Calculated properties

## cubic BN, +0.5% biaxial strain in the (111) plane
HSE06 results
computed minimum direct band gap: 10.52 eV
measured: BN (hexagonal layered, P63/mmc): smallest direct gap 6.36 eV (film, 300 K, photocurrent excitation spectroscopy)

## GeZr2O6 (Cm)
r2SCAN+D3(BJ)-ATM results
remark: doubtful: it includes the strain energy of another functional's geometry
formation energy: -2.94 eV per atom

## NbNi2 (Fd-3m)
SG4 results
lowest Γ-point phonon frequency excluding acoustic modes (imaginary reported as negative): 90.11 cm^-1

## BeZn3Te4 (R3m), +4.5% shear strain between [1-100] and [0001]
LDA results
computed VBM–CBM gap: 1.30 eV

## Ba4Hf3TiO12 (Amm2)
r2SCAN results
average electron effective mass: 2.20 m0

## Cd3ZnSe3Te (Pm), -2.4% biaxial strain in the (010) plane, other dimensions held
Stillinger-Weber (force field) results
remark: without LO-TO splitting
top zone-centre optical mode: 315 cm^-1

## CdAt2 (I-42d)
LAK results
remark: doubtful: it includes the strain energy of another functional's geometry
formation energy: -0.89 eV per atom

## monoclinic InVO4 (C2/m)
r2SCAN results
cell volume per atom: 13.8 Å3/atom
measured: InVO4 (Cmcm): volume 13.53 Å³/atom (diffraction)

## Ca4PbTe5 (I4/mmm), at 2 GPa
PBEsol results
cell volume per atom: 30.4 Å3/atom

## Au3Ag2In (P-6m2), +1.5% shear strain between [11-20] and [0001]
PET-OMAD-S (machine-learned potential) results
E_strain: 0.332 meV per atom
τ: 0.478 GPa

## BaPdAu2 (R-3m)
PET-MAD-S 1.6 (machine-learned potential) results
formation energy: -0.59 eV per atom

## TiVC (P4/nmm)
PBEsol results
D(E) averaged from about 0.2 eV below to about 0.2 eV above EF: 0.772 states/eV per atom
shear modulus (VRH average): 123.9 GPa
Young's modulus E in the Hill approximation: 313.1 GPa
elastic constant C11: 369.9 GPa
elastic constant C12: 181.4 GPa
elastic constant C13: 129.5 GPa